Q: What does PET-OMat-S (machine-learned potential) give for CeFeNiSi in Cmcm?
A: The formation energy is -0.6 eV/atom.

Q: What does vdW-DF give for the (111) surface of Ag3Zn in Pm-3m (11.5 Å film)?
A: The work function is 4.2 eV.

As measured, bulk CdCl2 (R-3m) has a band gap of 6.4 eV (single crystal, near-normal-incidence reflectance).
Q: What does HSE06@PBE give for an ultrathin sheet of cadmium(II) chloride (CdCl2) in R-3m, rhombohedral (4-layer-thick film)?
A: The computed band gap is 4.9 eV.

Task: estimate the PET-OMat-S+D3(BJ) (machine-learned potential) result for Ni3MgK4F12 in Im-3m, cubic (remark: not the ground state).
Answer: shear modulus (Hill average) 42.93 GPa, Young's modulus (Hill average) 108.8 GPa, highest zone-centre vibration of the computed cell 507.2 cm⁻¹, energy of mixing from KNiF3 and KMgF3 in the Pm-3m structure -0.942 meV/atom, Poisson's ratio (Hill average) 0.268 and longitudinal speed of sound in a polycrystal 6.047 km/s

Task: estimate the DFT-PBEsol result for CuZn4Ca in Cmmm, orthorhombic.
Answer: computed band gap 0.0 eV

Task: estimate the DFT-PBEsol result for Mg2PCl(11-20) in P-6m2, hexagonal (d_slab = 11.2 Å).
Answer: electron affinity 3.5 eV

Q: What does DFT-PBE give for O substituting for C in C in Fd-3m (1 in 54)?
A: The lattice constant a is 3.588 Å, the mean distance from the doped site to its 4 nearest neighbours is 1.727 Å and the change in volume per atom is 1.358 %.

Task: estimate the DFT (LDA) result for MgCdZn2O4 in Pmm2 (under -3% of biaxial strain in the (100) plane ({100} on the underlying tetragonal axes)).
Answer: computed widest gap near the Fermi level 0.818 eV and computed gap between filled and empty levels 0.818 eV

As measured, ZnSe (F-43m) has an ionisation energy of 6.7 eV (approximate).
Task: estimate the DFT-PBEsol result for the (10-10) surface of wurtzite ZnSe in P63mc (10.3 Å film).
Answer: ionization energy 5.7 eV

Q: What does vdW-DF give for RuOsB4 in Pmm2, orthorhombic?
A: The density of states within about 0.2 eV of the Fermi level is 0.211 states/eV per atom.

Q: What does DFT-PBE give for the (11-20) surface of RhCo in P-6m2 (5.3 Å film)?
A: The surface energy is 2.3 J/m2.

As measured, MgTiO3 (R-3) has a bulk modulus of 161 GPa (single crystal, high-pressure single-crystal X-ray diffraction).
Task: estimate the DFT-PBE result for MgTiO3 in C2/m.
Answer: bulk modulus 113 GPa

Q: What does DFT-PBEsol give for Ni4CoFe5(110) in P2/m, monoclinic (d_slab = 4.3 Å)?
A: The mean distance to the nearest neighbour is 2.351 Å, the distance between the film's outermost nuclei is 3.504 Å and the shortest distance between two atoms is 2.324 Å.

Q: What does RPBE give for AlIn2P2As(11-20) in P3m1, trigonal (d_slab = 8.2 Å)?
A: The ionization energy is 5.1 eV.

Q: What does DFT-PBE give for a neutral Si self-interstitial (Si(i)) in fluorite-type cobalt disilicide (48-atom supercell)?
A: The density of states within about 0.4 eV of the Fermi level is 0.276 states/eV per atom.

Experiment gives SiC (P63mc) a band gap of 3.3 eV (4H, indirect).
Q: What does hybrid DFT (HSE06) give for 4H-silicon carbide?
A: The computed widest gap near the Fermi level is 3.145 eV and the computed gap between filled and empty levels is 3.145 eV.